First-principles data

1. AuO2RbSe in #15: DFT (r2SCAN) (remark: doubtful: two programs disagree under PBEsol) lattice constant b 12.31 Å, mean distance from the O site to its 2 nearest neighbours 1.906 Å
2. Bi2CaIn4 in #12: DFT-PBEsol (remark: doubtful) lattice constant b 4.461 Å
3. PtScZn in #63: DFT (r2SCAN) (remark: doubtful: two programs disagree under PBEsol) lattice constant b 9.249 Å; vs experiment: a = 4.253, b = 9.184, c = 5.233 Å (single crystal, single-crystal X-ray diffraction, on the paper's own axes)
4. CdMgS2Se2Zn2 in #6: DFT (r2SCAN) lattice constant b 4.026 Å, density 4.353 g/cm³, mean distance to the nearest neighbour 2.415 Å, β of the conventional cell 110.2 °, shortest distance from Zn to its first shell of neighbours 2.342 Å, longest distance from Zn to its first shell of neighbours 2.485 Å
5. F8NbTa in #65: r2SCAN+D3(BJ) (remark: doubtful) lattice constant b 7.880 Å
6. BF4H3O in #2, P = 3 GPa: r2SCAN+D3(BJ) (remark: doubtful: two programs disagree under rVV10) lattice constant b 5.835 Å, longest distance from F to its first shell of neighbours 1.594 Å, change in volume -10.69 %; vs experiment: BF4H3O (P-1): a = 4.758, b = 6.047, c = 6.352 Å (on the paper's own axes)
7. CaNa2SSnTe3 in #8, biaxial ε∥ = +1%, (100) plane: DFT (r2SCAN) lattice constant b 9.652 Å, lattice constant c 8.100 Å, density 3.413 g/cm³, mean distance to the nearest neighbour 2.671 Å, shortest distance from S to its first shell of neighbours 2.438 Å, longest distance from S to its first shell of neighbours 2.749 Å
8. Ti2SnO6 in Ima2: DFT (r2SCAN) (remark: doubtful: two programs disagree under PBEsol) lattice constant b 5.311 Å
9. BSF in Amm2: HSE06+D3 (remark: doubtful: two programs disagree under rVV10) lattice constant b 6.668 Å, lattice constant c 5.569 Å
10. AlN2Sc in #26, uniaxial strain ε = +0.75% along [010]: DFT-PBEsol (remark: doubtful) lattice constant b 6.147 Å, mean transverse strain -0.513 %
11. sodium tetrafluoroaurate(III) in #12: DFT (r2SCAN) lattice constant b 6.542 Å, lattice constant c 3.873 Å, density 5.387 g/cm³, mean distance to the nearest neighbour 1.984 Å, mean distance from Na to its 6 nearest neighbours 2.315 Å; vs experiment: NaAuF4 (KBrF4 type, I4/mcm): density = 5.88 g/cm³ (powder, X-ray density)
12. Al5As4Sb in #44: DFT (r2SCAN) (remark: doubtful: two programs disagree under PBEsol) lattice constant b 20.44 Å
13. Ba4N2S2Sr in #12: DFT (r2SCAN) (remark: doubtful: two programs disagree under PBEsol) lattice constant b 5.061 Å
14. C2H6Zn in P21/c: HSE06+D3 lattice constant b 6.826 Å, density 1.768 g/cm³, mean distance to the nearest neighbour 1.187 Å, β of the conventional cell 119.4 °, shortest distance from Zn to its first shell of neighbours 1.936 Å, longest distance from Zn to its first shell of neighbours 1.936 Å; vs experiment: b = 7.497 Å (single crystal, 150 K, single-crystal X-ray diffraction, on the paper's own axes)
15. W2OF8 in C2/m: r2SCAN+rVV10 lattice constant b 8.686 Å, lattice constant c 6.521 Å, density 5.341 g/cm³, mean distance to the nearest neighbour 1.881 Å, β of the conventional cell 90.87 °, shortest distance from F to its first shell of neighbours 1.833 Å
16. monoclinic tungstic oxide in #14, uniaxial strain ε = +2% along [010]: DFT-PBEsol lattice constant b 7.661 Å, density 6.984 g/cm³, mean distance to the nearest neighbour 1.798 Å; vs experiment: WO3 (P21/c): b = 7.537 Å (powder X-ray diffraction, on the paper's own axes); unstrained WO3 (P21/c): density = 7.16 g/cm³
17. antimony(III) fluoride in #40, P = 1.5 GPa: HSE06+D3 lattice constant b 7.235 Å, lattice constant c 4.829 Å, density 4.820 g/cm³, mean distance to the nearest neighbour 1.980 Å, shortest distance from F to its first shell of neighbours 1.978 Å, longest distance from F to its first shell of neighbours 1.984 Å; vs experiment: SbF3 (Ama2): a = 7.26, b = 7.46, c = 4.95 Å (single crystal, single-crystal diffraction, on the paper's own axes); SbF3 (orthorhombic, Ama2) at ambient pressure: density = 4.38 g/cm³ (298 K)
18. CuIn4Sb in C2/m: DFT-PBEsol (remark: doubtful) lattice constant b 11.79 Å
19. LaYIr2Al in C2: DFT-PBEsol lattice constant b 8.650 Å, lattice constant c 4.122 Å, density 10.28 g/cm³, mean distance to the nearest neighbour 2.727 Å, mean distance from Y to its 15 nearest neighbours 3.305 Å
20. Hf3WO8 in Immm: DFT (r2SCAN) (remark: doubtful) lattice constant b 6.774 Å, lattice constant c 6.845 Å, mean distance from the Hf site to its 6 nearest neighbours 2.088 Å
21. BaO2 in Cmcm: DFT-PBEsol lattice constant b 7.720 Å, lattice constant c 5.164 Å, density 4.706 g/cm³, mean distance to the nearest neighbour 1.853 Å, mean distance from Ba to its 8 nearest neighbours 2.672 Å; vs experiment: BaO2 (tetragonal, I4/mmm): density = 5.43 g/cm³
22. AuCdCuGeS3Te in #1, P = 2 GPa: hybrid DFT (HSE06) (remark: doubtful: two programs disagree under PBEsol) lattice constant b 5.711 Å
23. zinc metavanadate in #5, biaxial ε∥ = -0.75%, (100) plane: DFT-PBEsol lattice constant b 3.579 Å, mean distance to the nearest neighbour 1.731 Å, shortest distance from O to its first shell of neighbours 1.653 Å
24. C2N2S2Sn in #2: r2SCAN+rVV10 lattice constant b 5.678 Å, lattice constant c 10.24 Å, density 2.859 g/cm³, mean distance to the nearest neighbour 1.445 Å; vs experiment: b = 5.665 Å (single crystal, single-crystal X-ray diffraction, on the paper's own axes)